Computed values

Compound & Symmetry & System & Method & Volume [Å³/atom] & lab value \\
\hline
ScHfPtZn & P4mm & - & optB88-vdW & 18.2 & - \\
InGa5P3Sb3 & P3m1 & - & PET-MAD-S 1.6+D3(BJ) (machine-learned potential) & 24.9 & - \\
B2 FeSi & - & at 6 GPa & HSE06 hybrid DFT & 9.8 & - \\
Mg2ZnCd3O6 & P1 & - & MACE-MPA-0+D3(BJ) (machine-learned potential) & 14.1 & - \\
Sc2HfO & P63/mmc & - & PBEsol+U & 16.6 & - \\
Ca6Se3O2 & C2/m & -1% biaxial strain in the (001) plane & r2SCANh & 22.3 & - \\
CdIn2HfO6 & R3 & - & MACE-MPA-0 (machine-learned potential) & 13.4 & - \\
Pb3ZnSTe2Se & Pm & - & HSE06 hybrid DFT & 31.4 & - \\
Li2MgBr3Cl & Amm2 & - & PET-OMat-S (machine-learned potential) & 23.3 & - \\
Rb2KRhF6 & Fm-3m & - & r2SCAN meta-GGA & 17.6 & volume 17.48 Å³/atom (diffraction) \\
TaPdGe2 & P4/nmm & - & DFT (PBEsol) & 15.8 & - \\
BeMgCd2Te2Se2 & Cmm2 & - & MACE-MPA-0 (machine-learned potential) & 28.7 & - \\